First-principles data

Q: What does r²SCAN give for a (11-20)-oriented surface of Nb2CP (P63/mmc, hexagonal) (8.2 Å thick layer)?
A: The work function Φ is 4.10 eV.

Task: estimate the PBE result for the (100) surface of theta-Al2O3 (C2/m) (11.6 Å film).
Answer: specific surface energy 0.61 J/m^2
Experiment gives Al2O3 (phase not stated) a mean surface energy of 0.905 J/m² (face).

Q: What does r²SCAN give for a (11-20)-oriented surface of alpha-lithium aluminium oxide (R-3m, rhombohedral) (8.4 Å thick layer)?
A: The electron affinity (EA) is 1.85 eV.

Task: estimate the HSE06@PBE result for a (10-10)-oriented surface of quartz (silicon(IV) oxide) (P3121, trigonal) (11.6 Å thick layer).
Answer: calculated direct gap E_g,dir 4.298 eV
Measurements on bulk SiO2 (P42/mnm) find an optical gap of 8.75 eV (single crystal, 290 K, optical absorption threshold).

Q: What does r²SCAN give for a (110)-oriented surface of Heusler Ru2TiSn (8.8 Å thick layer)?
A: The specific surface energy is 2.21 J/m^2.

Task: estimate the PBE result for the (11-20) surface of delta-WN (P-6m2) (7.2 Å film).
Answer: nearest-neighbor distance averaged over all atoms 2.141 Å, film thickness measured between the outermost atomic centers 5.603 Å and smallest interatomic separation 2.103 Å

Q: What does PET-OMAD-S (machine-learned potential) give for the (010) surface of Ga3As2Sb (Imm2) (18.5 Å film)?
A: The specific surface energy is 0.65 J/m^2.

Q: What does PBE+D4 give for a neutral Si vacancy in willemite-II Si3N4 (I-43d) (28-atom cell)?
A: The net spin magnetic moment per cell is 4 Bohr magnetons and the maximum atom-resolved spin moment is 0.444 Bohr magnetons.